DFT results

DFT (r2SCAN) run on CsHF2 (Pmn21) finished: computed bandgap = 7.12 eV
DFT (r2SCAN) run on Zr2Be2SiB (Pmmm), no spin finished: computed bandgap = 0.00 eV
DFT (r2SCAN) run on ZrOsH6 (F-43m) finished: computed bandgap = 3.27 eV
DFT (r2SCAN) run on KSn2Br5 (I4/mcm) finished: computed bandgap = 2.60 eV
hybrid DFT (HSE06) run on WB2Se3S (P3m1) finished: computed bandgap = 1.64 eV
DFT-PBEsol run on LiMgIn (P63/mmc) finished: computed bandgap = 0.00 eV
hybrid DFT (HSE06) run on BaIn2Te4 (Ama2) finished: computed bandgap = 1.98 eV
hybrid DFT (HSE06) run on Ag2Se (P63/mmc) finished: computed bandgap = 0.00 eV [measured: Ag2Se (P212121): band gap 0.15 eV]
DFT (r2SCAN) run on Y3NiIn3Ga2 (P-62m) finished: computed bandgap = 0.00 eV
r2SCAN+rVV10 run on Cs2GeI3Cl (Imm2) finished: computed bandgap = 1.42 eV
hybrid DFT (HSE06) run on Cs2GeF6 (Fm-3m) finished: computed bandgap = 8.74 eV
DFT (r2SCAN) run on V5Mo7P4 (C2) finished: computed bandgap = 0.00 eV
hybrid DFT (HSE06) run on W3Se4S2 (P-6m2) finished: computed bandgap = 1.19 eV
DFT (r2SCAN) run on TiGe2O6 (P-31m) finished: computed bandgap = 2.53 eV
hybrid DFT (HSE06) run on TlAlTe2 (I4/mcm) finished: computed bandgap = 1.01 eV
DD-r2SCANH with spin-orbit coupling run on Ca2GaTaO6 (P21/c) finished: computed bandgap = 7.04 eV